[GGA-PBEsol] Bi2Se3 (Pnma): calculated direct band gap = 0.905 eV; vs experimental value: Bi2Se3 (layered, ambient-pressure phase, R-3m): band gap 0.16 eV (optical)
[LDA] Ti2CSi (Imm2), (100) face, 5.9 Å thick (remark: doubtful: it includes the strain energy of another functional's geometry): surface energy γ = 2.53 J m-2